{"compound": "CsAg5Te3", "space_group": "P4_2/mnm", "method": "BEEF-vdW", "length of lattice vector a [Å]": 15.083, "lattice parameter c [Å]": 4.715, "expt.": "a = 14.672, c = 4.601 Å (diffraction)"}
{"compound": "CsTi3Bi5", "space_group": "P6/mmm", "method": "HSE06", "length of lattice vector a [Å]": 5.762, "lattice parameter c [Å]": 9.913}
{"compound": "scacchite (manganous chloride)", "method": "revTPSS", "length of lattice vector a [Å]": 3.669, "lattice parameter c [Å]": 22.254, "expt.": "a = 3.711, c = 17.59 Å (scacchite, 298 K, X-ray diffraction)"}
{"compound": "spessartine (Mn3Al2Si3O12)", "method": "SCAN", "length of lattice vector a [Å]": 11.587, "expt.": "a = 11.61 Å (spessartite)"}
{"compound": "hexagonal lutetium manganite", "space_group": "P6_3cm", "method": "LAK", "length of lattice vector a [Å]": 6.091, "lattice parameter c [Å]": 11.490, "expt.": "a = 6.035, c = 11.36 Å (hexagonal, LuMnO3 type, prepared at 1400 °C, air-quenched)"}
{"compound": "La3Si2", "space_group": "P4/mbm", "method": "PBEsol", "length of lattice vector a [Å]": 7.832, "lattice parameter c [Å]": 4.365, "expt.": "a = 7.87, c = 4.5 Å"}
{"compound": "TmIn3", "space_group": "Pm-3m", "method": "revPBE+D3", "length of lattice vector a [Å]": 4.539, "expt.": "a = 4.561 Å (ordered Cu3Au type)"}
{"compound": "BaHgSe2", "space_group": "Pmc2_1", "method": "vdW-DF3-opt2", "length of lattice vector a [Å]": 4.377, "unit-cell edge length b [Å]": 14.889, "lattice parameter c [Å]": 7.591, "expt.": "a = 4.358, b = 14.881, c = 7.59 Å (153 K, diffraction, on the paper's own axes)"}
{"compound": "BiCuOSe", "space_group": "P4/nmm", "method": "revPBE+D3", "length of lattice vector a [Å]": 3.899, "lattice parameter c [Å]": 8.784, "expt.": "a = 3.93, c = 8.932 Å (293 K, neutron powder diffraction)"}
{"compound": "Au2HfAl", "space_group": "Fm-3m", "method": "RPBE", "length of lattice vector a [Å]": 6.669, "expt.": "a = 6.55 Å (Cu2AlMn type, from two-phase alloy of this nominal composition, X-ray powder diffraction)"}
{"compound": "melilite-type Ca2ZnSi2O7", "method": "r²SCAN+D4", "length of lattice vector a [Å]": 7.786, "lattice parameter c [Å]": 4.975, "expt.": "a = 7.87, c = 5.01 Å (melilite type, tetragonal)"}
{"compound": "double perovskite barium nickel tungstate", "method": "PBE+D3", "length of lattice vector a [Å]": 8.070, "expt.": "a = 8.067 Å (powder XRD)"}